Computed values

formula; space group; system; functional; volume [Å³ per atom]; measured
Au2GaGe2; Cmc21, no. 36; -; r²SCAN; 20.8; -
lanthanum dicarbide; Fm-3m, no. 225; -; r2SCAN-L; 18.0; LaC2 (I4/mmm): volume = 16.95 Å³/atom (diffraction)
TiCu5; F-43m, no. 216; +1% strain applied along the [110] axis; PET-OMAD-S (machine-learned potential); 12.4; -
Föppl-structure lithium peroxide; -; +0.75% strain applied along the [1-100] axis; HSE06; 8.1; unstrained LiO (P63/mmc): volume = 8.47 Å³/atom (diffraction)
magnesium silicide; Pnma, no. 62; +1.6% strain applied along the [001] axis; PET-OMat-S (machine-learned potential); 19.9; unstrained Mg2Si (Fm-3m): volume = 21.34 Å³/atom (diffraction)
W5MoN6; P3m1, no. 156; ε_biax = -1% in the (0001) plane; MACE-MPA-0 (machine-learned potential); 11.8; -
wurtzite InAs; P63mc; +3% uniaxial strain along [0001]; r2SCAN+D4; 28.7; unstrained InAs (F-43m): volume = 27.79 Å³/atom (diffraction)
ZrIr2Co; P4/mmm, no. 123; ε_biax = -2.4% in the (100) plane; LDA; 13.7; -
Zr5Te4; I4/m, no. 87; ε_biax = +1.6% in the (001) plane; r²SCAN; 25.9; unstrained Zr5Te4 (I4/m): volume = 24.74 Å³/atom (293 K, diffraction)
K2ScAlF4Cl4; I4/mmm, no. 139; -; PET-MAD-S 1.6 (machine-learned potential); 20.3; -
La4SbP2Te; P2/m, no. 10; -; PET-OMAD-S (machine-learned potential); 30.0; -
Sc3TiPd4; I4/mmm, no. 139; ε_biax = +2% in the (001) plane; PET-MAD-S 1.6 (machine-learned potential); 17.6; -